A (100) slab of Mo$_{4}$W$_{5}$ (approximately 9 Å thick, with Ru on the outermost W sites) was studied in hybrid DFT (HSE06), where its near-Fermi-level density of states (DOS, window half-width ≈ 0.2 eV) equals 0.558 states/eV per atom.

Within DFT-PBEsol, Mg$_{2}$Si (space group Fm$\bar{3}$m, No. 225) is found to have a theoretical energy gap between occupied and unoccupied states of 0.104 eV and a theoretical widest DOS gap near the Fermi level E$_{F}$ of 0.215 eV. As measured, it has a band gap of 0.77 eV (cubic).

AlCuIrRu(110) surface (space group P4mm, No. 99) (t$_{film}$ = 8.1 Å) was studied in DFT (LDA) (remark: doubtful: it includes the strain energy of another functional's geometry), where its surface energy γ equals 2.64 J m⁻².

A (100) slab of Co$_{2}$NiTa (approximately 9 Å thick, with Ru on the outermost Co sites) was studied in HISS (remark: doubtful), where its WF equals 4.46 eV.

Within MACE-MPA-0 (machine-learned potential), AgLa$_{2}$OP$_{2}$ (space group C2/m, No. 12) is found to have an atomic volume of 21.2 Å³/atom.

alpha-cristobalite BeF2 (space group P41212) was studied in hybrid DFT (HSE06), where its theoretical E$_{g}$ equals 10.32 eV.

P$_{2}$Pd$_{8}$Zn$_{3}$ (space group Cmmm, No. 65) was studied in DFT-PBEsol, where its bulk elastic modulus equals 148 GPa.

Within MGGAC, C15 TiCo2 (space group Fd-3m) is found to have a near-Fermi-level density of states (DOS, window half-width ≈ 0.4 eV) of 1.292 states/eV per atom.

Within MS-B86bl, AlAuNb(11$\bar{2}$0) surface (space group P$\bar{6}$m2, No. 187) (t$_{film}$ = 13.1 Å) (remark: doubtful: it includes the strain energy of another functional's geometry) is found to have a surface energy γ of 1.75 J m⁻².

Al$_{3}$As$_{4}$Ga$_{3}$P$_{2}$ (space group Pmm2, No. 25) was studied in hybrid DFT (HSE06), where its theoretical widest DOS gap near the Fermi level E$_{F}$ equals 2.023 eV and its theoretical energy gap between occupied and unoccupied states equals 2.023 eV.

The (111) surface of Cs2WBr6 (space group Fm-3m) (12.2 Å film) was studied in rVV10, where its WF equals 4.10 eV.

Ruddlesden-Popper Ba$_{2}$O$_{4}$Zr (space group I4/mmm, No. 139) was studied in rigid-ion Morse (force field), where its atomic volume equals 17.0 Å³/atom. As measured, it has a volume of 17.16 Å³/atom (diffraction).